First-principles data

1. hexagonal LiI: PBE+D3(BJ) formation enthalpy -1.50 eV per atom; vs experimental value: LiI (cubic, Fm-3m): formation enthalpy = -270.3 kJ/mol (298 K)
2. MgAu2Al (P63/mmc): MACE-MPA-0 (machine-learned potential) formation enthalpy -0.49 eV per atom
3. Sb4Se3TeS2 (Cm, #8): DFT-LDA (remark: doubtful: it includes the strain energy of another functional's geometry) formation enthalpy -0.26 eV per atom
4. rock-salt MgSe (Fm-3m): PET-MAD-S 1.6 (machine-learned potential) formation enthalpy -1.47 eV per atom; vs experimental value: formation enthalpy = -293 kJ/mol (powder, tabulated experimental enthalpy)
5. GeSc2Se2S2 (Imm2, #44): GGA-PBE formation enthalpy -1.25 eV per atom
6. WRuN (P4/nmm): r²SCAN+rVV10 formation enthalpy -0.12 eV per atom
7. Cd6Zn3HgSe2Te8 (C2, #5): SevenNet-0 (machine-learned potential) formation enthalpy -0.48 eV per atom
8. Ga4PN3 (P-43m, #215): GGA-PBE (remark: doubtful: it includes the strain energy of another functional's geometry) formation enthalpy -0.18 eV per atom